Q: What does TM give for Ag3Rb2CsP2 (R-3m)?
A: The atomic volume is 28 Å3/atom.

Q: What does r2SCAN+rVV10 give for Ni2TaMg (P4/mmm)?
A: The atomic volume is 15 Å3/atom.

Task: estimate the r2SCAN+rVV10 result for Cr9W3Mo (R3m).
Answer: atomic volume 13 Å3/atom

Experimentally, SnMgSr (Pnma) has a volume of 29.35 Å³/atom (diffraction).
Task: estimate the mBEEF result for SnMgSr (Pnma).
Answer: atomic volume 30 Å3/atom